Simulation summary

| formula | symmetry | system | method | remark | result | experimental value |
|---|---|---|---|---|---|---|
| Ca2ScVO6 | I4/m | -2% biaxial strain in the (001) plane | DFT-LDA | - | theoretical bandgap energy 1.6 eV | - |
| HfZr3O8 | I-42m | (001) plane strained biaxially by +2.25%, remaining dimensions unchanged | DFT (PBE) | - | strain energy 18.78 meV atom⁻¹; average in-plane normal stress (+ tensile, − compressive) 11.37 GPa | - |
| CoCuAl | Imma | at 12 gigapascals | DFT (PBEsol) | - | density of states N(E) averaged over approximately E_F ± 0.2 eV 0.602 states/eV per atom; spin polarization near E_F -36.77 %; largest on-site spin moment 0.908 Bohr magnetons | - |
| high-temperature clinoenstatite (MgSiO3) | C2/c | +2% uniaxial strain along [010], other dimensions held | PET-OMAD-S (machine-learned potential) | - | strain energy 2.042 meV atom⁻¹; stress along the uniaxial loading direction (positive for tension) 2.933 GPa | - |
| Hf2TiMoSi2 | P2_1/m | +2.4% biaxial strain parallel to (010) | WC | - | theoretical bandgap energy 0.0 eV | - |
| wurtzite MgSe | P6_3mc | - | SevenNet-0 (machine-learned potential) | - | average volume per atom 27 Å^3/atom | - |
| BaAg2SnSe4 | I222 | [001] axis strained by +3%, remaining dimensions unchanged | PBE0 | - | theoretical bandgap energy 1.5 eV | unstrained BaAg2SnSe4 (I222): band gap = 1.42 eV (298 K, diffuse reflectance) |
| KLiTa2O6 | R3 | at 3 GPa | MACE-MPA-0 (machine-learned potential) | - | average volume per atom 12 Å^3/atom | - |
| AuAlSe2 | R3m | - | DFT (PBEsol) | - | ΔH_f -0.3 eV per atom | - |
| PtAgCuAl | Pmmm | -1% biaxial strain parallel to (001) | DFT (PBEsol) | doubtful | average in-plane normal stress (+ tensile, − compressive) -2.794 GPa | - |
| Ge3SnTi2O9 | P4/mmm | - | MACE-MPA-0 (machine-learned potential) | without LO-TO splitting | highest Γ-point phonon frequency 841 cm-1 | - |
| CoNi4Si10 | R-3m | - | r2SCAN meta-GGA | doubtful: it includes the strain energy of another functional's geometry | ΔH_f -0.4 eV per atom | - |
| BaSr2Ti3O9 | Cmmm | - | rigid-ion Morse (force field) | - | lowest optical-branch frequency at the BZ center (negative for an imaginary mode) 94.36 cm-1 | - |
| InGaPSb | Pmm2 | - | PET-MAD-S 1.6+D3(BJ) (machine-learned potential) | - | average volume per atom 27 Å^3/atom | - |
| In4PAsSb2 | P1 | - | DFT (PBE) | - | ρ 5.234 g cm⁻³; average nearest-neighbor distance 2.683 Å; a 7.778 Å; b-axis lattice constant 8.987 Å; lattice constant c 8.993 Å; average nearest-neighbor distance at the 4-coordinate In site 2.755 Å | - |
| PbSi3C4 | Cm | - | DFT (PBEsol) | - | average nearest-neighbor distance at the 4-coordinate Pb site 2.166 Å | - |
| Ge4S2SeTe | - | sheet | HSE06 hybrid DFT | doubtful | conduction band minimum below the vacuum level 3.1 eV | - |
| HfTiGe2 | Pmma | +0.75% biaxial strain parallel to (001) | DFT (PBE) | - | longest Hf–neighbour distance in the first coordination sphere 2.722 Å; strain component in the direction normal to (001) -0.825 % | - |
| Ti3Co3GeSi2 | P-62m | - | SevenNet-0 (machine-learned potential) | - | ΔH_f -0.8 eV per atom | - |
| WVSe2Te2 | P-6m2 | - | rev-vdW-DF2 | - | ΔH_f -0.4 eV per atom | - |
| AgInSn | Cm | - | DFT (PBE) | - | a 11.12 Å; b-axis lattice constant 4.253 Å; lattice constant c 3.128 Å; ρ 7.931 g cm⁻³; average nearest-neighbor distance 3.092 Å; interaxial angle β in the conventional cell 104.8 ° | - |
| PbSi5Ge6 | P3m1 | - | r2SCAN meta-GGA | doubtful: it includes the strain energy of another functional's geometry | ΔH_f 0.1 eV per atom | - |
| sphalerite ZnSe | - | - | DFT (PBE) | - | hole effective mass (harmonic mean over directions) 0.221 mₑ | hole mass = 0.6 m_e (density-of-states) |
| RuSiS4 | Cmmm | - | DFT (PBEsol) | - | ρ 4.247 g cm⁻³; average nearest-neighbor distance 2.286 Å; a 7.459 Å; b-axis lattice constant 7.550 Å; lattice constant c 3.574 Å; average nearest-neighbor distance at the 6-coordinate Si site 2.285 Å | - |
| Pb2Ge3C5 | C2 | fixed Pb2Si3C5 cell | DFT (PBE) | - | hole effective mass (harmonic mean over directions) 0.306 mₑ | - |
| BiSbSe3 | - | 2D sheet, uniaxial strain of +2% parallel to the shortest primitive vector, no Poisson relaxation | DFT (PBEsol) | - | theoretical bandgap energy 0.5 eV | - |
| TiMo6 | Fmmm | -2.4% biaxial strain in the (010) plane | DFT (PBEsol) | doubtful | strain energy 24.44 meV atom⁻¹ | - |
| Ti3Nb2N5 | R-3m | - | DFT (PBE) | - | average volume per atom 10 Å^3/atom | - |
| BiSbO4 | P2_1/c | - | DFT (PBEsol) | - | m_e* 0.50 mₑ | - |
| ScTaO2 | Pnnm | +0.5% biaxial strain parallel to (100) | DFT (PBEsol) | - | average volume per atom 11 Å^3/atom | - |
| D022 Mn3Ga | I4/mmm | +2% uniaxial strain along [100] | PET-OMat-S (machine-learned potential) | - | average volume per atom 12 Å^3/atom | - |
| Al2InGaO6 | R3 | - | LAK | - | m_e* 0.32 mₑ | - |